{"compound": "Al9 Cs2 Ge10 Lu1 O40 Tl8", "space_group": "P-4, tetragonal", "method": "HSE06", "calculated E_gap [eV]": 4.77}
{"compound": "Mg5 P4 Sr1", "space_group": "P-3m1, trigonal", "method": "a fit to the RPA's screening (on r²SCAN's bands)", "range-separation parameter [Å⁻¹]": 1.18}
{"compound": "Ba1 Fe2 S3", "space_group": "Pmc2_1, orthorhombic", "observed": "Ba1 Fe2 S3 (Cmcm): volume 21.70 Å³/atom (diffraction)", "method": "r²SCAN", "V/N [A^3/atom]": 22.5}
{"compound": "Al1 In1 Sb2", "space_group": "Pna2_1, orthorhombic", "method": "r²SCAN+rVV10", "mass per unit volume [g/cm3]": 5.04, "energy above the convex hull of competing phases [meV per atom]": 7, "atomisation energy per atom [eV/atom]": 3.21}
{"compound": "(111)-oriented Co1 O24 Sc3 W4 Y4 surface", "space_group": "Cc, monoclinic", "system": "without spin polarization", "method": "r²SCAN+rVV10", "remark": "may be polar", "E_surf [J/m²]": 1.71}
{"compound": "C3 Mo2 V2", "space_group": "I4/mmm, tetragonal", "method": "r²SCAN", "bulk elastic modulus [GPa]": 297}
{"compound": "Ge1 O16 Si7", "space_group": "Cmmm, orthorhombic", "method": "HSE06", "calculated energy gap including spin-orbit interaction [eV]": 6.79, "mass per unit volume [g/cm3]": 4.58, "energy above the convex hull of competing phases [meV per atom]": 170}
{"compound": "Ba3 O6 Pb1 Ru1", "space_group": "R-3c, rhombohedral", "method": "HSE06", "calculated E_gap [eV]": 1.70}
{"compound": "Al3 As4 Ga1", "space_group": "P3m1, trigonal", "method": "r²SCAN", "V/N [A^3/atom]": 22.9}
{"compound": "(100)-oriented Ge1 La1 N1 Sr2 surface", "space_group": "Pnma, orthorhombic", "method": "r²SCAN", "VBM depth below vacuum [eV]": 1.80}
{"compound": "LaTa3O9", "space_group": "Pnma", "method": "HSE06", "calculated lowest direct bandgap [eV]": 4.36, "mass per unit volume [g/cm3]": 8.68, "energy above the convex hull of competing phases [meV per atom]": 11}
{"compound": "O8 W2 Zr1", "space_group": "C2/c, monoclinic", "observed": "O8 W2 Zr1 (P213): band gap 4.0 eV (powder)", "method": "HSE06", "calculated E_gap [eV]": 5.09}
{"compound": "Th1 Tl3", "space_group": "Pm-3m, cubic", "method": "PBEsol with the coupling to phonons, with spin-orbit coupling", "electronic specific heat coefficient γ including spin-orbit coupling [mJ/(mol K²)]": 11.48}
{"compound": "Ca3 O4 Y1", "space_group": "Pm-3m, cubic", "method": "r²SCAN", "E_form [eV/atom]": -3.15}
{"compound": "LiNb3SbBr3Cl4", "space_group": "P3m1", "method": "r²SCAN+rVV10", "V/N [A^3/atom]": 24.4}
{"compound": "TaW5", "space_group": "Cmmm", "method": "r²SCAN", "E_form [eV/atom]": -0.07}
{"compound": "B1 O4 Ta1", "space_group": "I4_1/amd, tetragonal", "system": "temperature: 300", "method": "r²SCAN", "r2SCAN BTE lattice thermal conductivity along c at 300 K [W/m-K]": 52.17}
{"compound": "(100)-oriented Bi6 O14 Te1 Ti3 surface", "space_group": "Pnc2, orthorhombic", "method": "r²SCAN", "VBM depth below vacuum [eV]": 5.34}
{"compound": "Be1 Cu2 Se4 Si1", "space_group": "Pmn2_1, orthorhombic", "method": "r²SCAN", "E_form [eV/atom]": -0.49}
{"compound": "(11-20)-oriented Hf2 Li1 P6 Ta3 surface", "space_group": "P6_3/mcm, hexagonal", "method": "r²SCAN", "E_surf [J/m²]": 1.31}
{"compound": "Lu1 Te2 Tl1", "space_group": "R-3m, rhombohedral", "method": "r²SCAN+rVV10", "E_form [eV/atom]": -1.16}
{"compound": "Mg2 P2 Zn1", "space_group": "P3m1, trigonal", "method": "r²SCAN", "maximum electromechanical coupling coefficient k_t² [%]": 15.0, "d_33,max [pC/N]": 24.7, "maximum longitudinal piezoelectric stress coefficient [C/m²]": 2.10, "max. clamped-film piezoelectric constant e31,f [C/m²]": 1.29, "highest longitudinal piezoelectric g constant [mV m/N]": 84.9, "largest ratio of the squared effective piezoelectric coefficient e31,f to the absolute permittivity [GPa]": 6.1}
{"compound": "C1 Mo1 N1 Nb1", "space_group": "Pmm2, orthorhombic", "method": "PBEsol", "mass per unit volume [g/cm3]": 8.56, "energy above the convex hull of competing phases [meV per atom]": 38, "D(E_F) [per eV per atom]": 0.15}
{"compound": "Bi1 Ir1 Zr1", "space_group": "F-43m, cubic", "method": "r²SCAN+rVV10", "calculated E_gap [eV]": 0.63}
{"compound": "(10-17)-oriented As4 O6 S6 surface", "space_group": "R-3m, rhombohedral", "method": "r²SCAN+rVV10", "E_surf [J/m²]": 0.15}
{"compound": "Hf1 N4 Sr2 Zr1", "space_group": "R-3m, rhombohedral", "system": "temperature: 300, bands: hse06, carriers: electrons, doping: 19", "method": "AMSET without the carriers' screening of phonons (r²SCAN's bands fitted to HSE06's, with spin-orbit coupling)", "μ_n at 300 K from AMSET [cm2/V·s]": 258, "AMSET-calculated n-type mobility at 300 K along the axis with the second-highest mobility [cm2/V·s]": 255, "fraction of electron scattering due to polar phonons in the pure crystal at 300 K [%]": 96, "electron POP scattering rate at 300 K (undoped crystal) [per ps]": 21.8, "electron mobility at n = 10¹⁹ cm⁻³ and 300 K (AMSET) [cm2/V·s]": 198, "AMSET n-type conductivity at 300 K for n = 10¹⁹ cm⁻³ [S/cm]": 317}
{"compound": "(110)-oriented Cu4 In2 Sn1 surface", "space_group": "Cmcm, orthorhombic", "method": "r²SCAN", "E_surf [J/m²]": 0.86}
{"compound": "C2 P1 V4", "space_group": "Cmcm, orthorhombic", "system": "spin-orbit: if heavy", "method": "r²SCAN", "ω_log [meV]": 26.9, "defect-free London length λ_L calculated with r2SCAN, including the spin-orbit correction if any [nm]": 88, "coherence length ξ of the defect-free superconductor from r2SCAN, with any correction for spin-orbit interaction [nm]": 45, "superconducting gap variation across the Fermi surface (r2SCAN, SOC-corrected where applicable) [%]": 42, "λ⟨ω²⟩ (r2SCAN, with any SOC correction) [meV²]": 805}
{"compound": "Bi1 S2 Tl1", "space_group": "R-3m, rhombohedral", "system": "temperature: 600, bands: hse06, carriers: electrons, doping: 19", "method": "perturbation theory (r²SCAN)", "electronic contribution to the dielectric constant as entered in AMSET": 13.0}
{"compound": "C20 Cl1 Li3", "space_group": "Cmmm, orthorhombic", "method": "r²SCAN", "net spin moment [Bohr magnetons per atom]": 0.00}
{"compound": "Cs2 Sb3", "space_group": "Fmmm, orthorhombic", "method": "r²SCAN+rVV10", "mass per unit volume [g/cm3]": 4.45, "energy above the convex hull of competing phases [meV per atom]": 13, "atomisation energy per atom [eV/atom]": 2.49}
{"compound": "As6 K1 Rb1 Si6", "space_group": "Cm, monoclinic", "method": "HSE06", "calculated lowest direct bandgap [eV]": 1.63}